Simulation summary

Q: What does HSE12s give for HfNi2Al5 (I4/mmm) (-4.5% biaxial strain in the (001) plane)?
A: The density of states within about 0.2 eV of the Fermi level is 0.198 states/eV per atom.

Task: estimate the WC result for PtNiBa₂S₆ (P3m1, #156).
Answer: density of states within about 0.2 eV of the Fermi level 0.116 states/eV per atom

Task: estimate the GGA-PBEsol result for W2CoAg (Pmm2) (at 6 GPa).
Answer: density of states within about 0.2 eV of the Fermi level 0.790 states/eV per atom and mean Fermi velocity 3.319 10⁵ m/s

As measured, RuSrO3 (Pnma) at ambient pressure has an ordered moment of 1.4 μB (for Ru, neutron powder diffraction).
Q: What does BEEF-vdW give for RuSrO₃ (I4/mcm, #140) (at p = 4.5 GPa)?
A: The density of states within about 0.2 eV of the Fermi level is 0.372 states/eV per atom, the spin polarisation near the Fermi level is -53.20 % and the largest spin moment on one atom is 1.384 μB.